| Crystal | Symmetry | Case | measured | Functional | Remark | Result |
|---|---|---|---|---|---|---|
| CsGaO<sub>2</sub> | P2<sub>1</sub>2<sub>1</sub>2<sub>1</sub>, orthorhombic | - | - | DFT (PBEsol) | - | theoretical direct band gap 3.18 eV |
| Yb<sub>6</sub>Ni<sub>3</sub>Al<sub>7</sub>O<sub>24</sub> | I4<sub>1</sub>/a, tetragonal | - | - | r2SCAN+U | the magnetic order is undecided | magnetic moment 0.07 Bohr magnetons per atom |
| Co2Rh4ZnGa | R-3m | - | - | DFT (r2SCAN) | - | volume 13.1 Å³ per atom |
| LiTmS<sub>2</sub> | R-3m, rhombohedral | - | - | hybrid DFT (HSE06) | - | volume 19.6 Å³ per atom |
| SrCrHO<sub>2</sub> | Ama2, orthorhombic | - | - | DFT (r2SCAN) | - | theoretical direct band gap 2.24 eV |
| CaIBr | Pnma, orthorhombic | - | - | r2SCAN+rVV10 | - | magnetic moment 0.00 Bohr magnetons per atom |
| LiEuYF<sub>6</sub> | P312, trigonal | - | - | DFT (r2SCAN) | the magnetic order is undecided | magnetic moment 0.78 Bohr magnetons per atom |
| Ti<sub>2</sub>WB<sub>2</sub>C<sub>2</sub> | P-6m2, hexagonal | - | - | r2SCAN+rVV10 | - | ΔE<sub>f</sub> -0.63 eV/atom |
| EuCo<sub>2</sub>P<sub>2</sub> | I4/mmm, tetragonal | - | - | DFT (PBE) | - | maximum on-site magnetic moment 6.67 μB; magnetic polarization J 0.00 T; magnitude of the spin polarisation of the Fermi-level density of states 0.0 %; energy by which FM order is favored over the best competing order -4 meV per magnetic atom |
| TiMn4BeGa2 | I41/amd | - | - | DFT (r2SCAN) | - | volume 13.4 Å³ per atom |
| Ca<sub>2</sub>YRuO<sub>6</sub> | P2<sub>1</sub>, monoclinic | - | - | DFT (r2SCAN) | - | magnetic moment 0.00 Bohr magnetons per atom |
| PdHg | Cmcm | - | PdHg (P4/mmm): formation enthalpy -11.3 kcal/mol | DFT (r2SCAN) | - | ΔE<sub>f</sub> -0.17 eV/atom |
| BaTa<sub>2</sub>O<sub>6</sub> | Imma, orthorhombic | - | - | DFT (PBE) | - | magnetic moment 0.00 Bohr magnetons per atom |
| Pt<sub>3</sub>Hg | I4/mmm, tetragonal | - | - | DFT (r2SCAN) | - | magnetic moment 0.00 Bohr magnetons per atom |
| K3TiCl3F3 | Cmm2 | - | - | r2SCAN+U | - | volume 22.5 Å³ per atom |
| K<sub>4</sub>ScCr<sub>2</sub>F<sub>12</sub> | I4<sub>1</sub>md, tetragonal | - | - | a study of an altermagnet's splitting in HSE06 (with r2SCAN's k-mesh correction) | from a coarse k-mesh | average altermagnetic splitting ⟨ΔE⟩ from HSE06 0.111 eV |
| spinel MgAl<sub>2</sub>S<sub>4</sub> | - | - | - | r2SCAN, on the structure from HSEsol, of the electrons alone, at long wavelengths | - | refractive index from the r2SCAN meta-GGA 2.257; Δn (r2SCAN) 0.000 |
| PbBi<sub>2</sub>O<sub>4</sub>Br<sub>2</sub> | I4/mmm, tetragonal | - | - | r2SCANh | - | ΔE<sub>f</sub> -1.07 eV/atom |
| Cs<sub>2</sub>Se | Pnma, orthorhombic | - | - | r2SCAN+rVV10 | - | ΔE<sub>f</sub> -1.32 eV/atom |
| Ti<sub>2</sub>Ta<sub>3</sub>WOs<sub>4</sub> | Cmmm, orthorhombic | - | - | DFT (PBE) | - | magnetic moment 0.00 Bohr magnetons per atom |
| Rb<sub>3</sub>Bi<sub>2</sub>F<sub>9</sub> | P-3m1, trigonal | - | - | hybrid DFT (HSE06) | - | theoretical bandgap energy 5.29 eV |
| LuHf<sub>2</sub>N<sub>2</sub> | P-3m1, trigonal | - | - | DFT (r2SCAN) | - | maximum on-site magnetic moment 0.06 μB; magnetic polarization J 0.08 T; magnitude of the spin polarisation of the Fermi-level density of states 17 % |
| LaVF<sub>7</sub> | Pmmn, orthorhombic | - | - | r2SCAN+rVV10 | - | magnetic moment 0.00 Bohr magnetons per atom |
| PbBi<sub>2</sub>F<sub>8</sub> | C2/m, monoclinic | - | - | r2SCAN+rVV10 | - | D<sub>calc</sub> 8.20 g/cm^3; E<sub>compound</sub> − E<sub>competing</sub> phases 36 meV per atom; E<sub>coh</sub> 4.01 eV/atom |
| BrCl | Cmcm, orthorhombic | - | - | r2SCAN+rVV10 | - | D<sub>calc</sub> 3.41 g/cm^3; E<sub>compound</sub> − E<sub>competing</sub> phases -10 meV per atom; E<sub>coh</sub> 1.53 eV/atom |
| RbAl<sub>2</sub>F<sub>6</sub> | R-3m, rhombohedral | - | - | DFT (r2SCAN) | - | magnetic moment 0.00 Bohr magnetons per atom |
| Na2Nb3B10 | P6/mmm | - | - | DFT (PBE) | - | volume 10.2 Å³ per atom |
| AlPO4 | I-43m | - | - | DFT (r2SCAN) | - | magnetic moment 0.00 Bohr magnetons per atom |
| Na2MnSe3 | C2/m | - | - | DFT (r2SCAN) | - | maximum on-site magnetic moment 3.31 μB; magnetic polarization J 0.00 T; energy by which FM order is favored over the best competing order -5 meV per magnetic atom |
| Gd2HfO5 | Cmcm | - | - | DFT (r2SCAN) | - | volume 16.0 Å³ per atom |
| RbVO<sub>3</sub> | Pbcm, orthorhombic | - | band gap 3.1 eV (powder, 295 K, diffuse reflectance) | hybrid DFT (HSE06) | - | theoretical bandgap energy 4.69 eV |
| zircon-type CaCrO<sub>4</sub> | - | element: Li | - | r2SCAN+U | - | mean binding energy of lithium in the interstices 2.49 eV/atom; average Li intercalation voltage 2.49 V; volume increase of the Li-filled structure relative to the unfilled host 4.3 %; moles of Li atoms taken up per mole of host formula units 1; energy above competing phases after full Li insertion 28 meV per atom |